Simulation summary

compound	space group	system	functional	remark	result	experiment
Li6NCl3	P-3m1, no. 164	-	TASK	-	hole mass (harmonic mean over directions) 1.429 m_e	-
Au	-	-	vdW-DF2	-	density of states within about 0.4 eV of the Fermi level 0.286 states/eV per atom	-
tetrataenite (NiFe)	-	Bi_Fe, 1 in 16	GGA-PBEsol	-	substitution energy 1.68 eV	-
Fe3Al	Fm-3m	Ni substituting for Al, 1 in 8	LDA	doubtful: it includes the strain energy of another functional's geometry	substitution energy 1.56 eV	-
K3LaF6	C2/m, no. 12	Ti_La, 1 in 4	DD-RSH-CAM	-	calculated gap between filled and empty levels 8.617 eV; net spin moment of the cell 1 μB; largest spin moment on one atom 0.921 μB	-
YSi3	I4/mmm	Yb substituting for Y (site 1 of 2), 1 in 8	PET-OMat-S (machine-learned potential)	-	substitution energy 0.06 eV	-
Rb2AlGaSe3S	P1, no. 1	-	GGA-PBEsol	-	volume 30.2 Å³ per atom	-
Sr2Pt4CuAl3	P-4m2, no. 115	Ni_Cu, 1 in 4	r²SCAN	-	substitution energy 0.36 eV	-
orthorhombic CaNbO3	-	(100) surface, 5.6 Å film	r²SCAN	-	mean distance to the nearest neighbour 2.005 Å; distance between the film's outermost nuclei 4.740 Å; shortest distance between two atoms 1.840 Å	-
CaPdCd	Pnma, no. 62	Ca_Cd⁰, 24-atom cell, from the pure elements	HSE	doubtful: it includes the strain energy of another functional's geometry	defect formation energy 0.49 eV	-
AgHg2InSe2S2	Fmm2, no. 42	-	r²SCAN	-	density 6.495 g/cm³; mean distance to the nearest neighbour 2.551 Å; lattice constant a 8.525 Å; lattice constant b 8.537 Å; lattice constant c 11.89 Å; mean distance from S to its 4 nearest neighbours 2.553 Å	-
V2AlC MAX phase	P63/mmc, no. 194	Mo_Al, 1 in 8	GGA-PBEsol	-	substitution energy 1.28 eV	-
PdCu3Ag5	Imm2	-	EAM (force field)	-	shear modulus (Hill average) 36.81 GPa; Young's modulus (Hill average) 100.2 GPa; highest zone-centre vibration of the computed cell 185.4 cm⁻¹; energy of mixing from PdCu8 and PdAg8 in the I4/mmm structure 38.40 meV/atom; Poisson's ratio (Hill average) 0.361; longitudinal speed of sound in a polycrystal 4.097 km/s	-
BaWN3	C2/m, no. 12	(001) surface, 12.4 Å film	GGA-PBEsol	-	electron affinity 2.24 eV	-
SrCaScCuO6	F-43m, no. 216	-	HSE	doubtful: it includes the strain energy of another functional's geometry	energy of formation -1.97 eV per atom	-
Ta	Im-3m, no. 229	(311) surface, 4.5 Å film	GGA-PBEsol	-	calculated band gap 0.00 eV	bulk Ta (Im-3m): band gap 0 eV (a metal, no gap)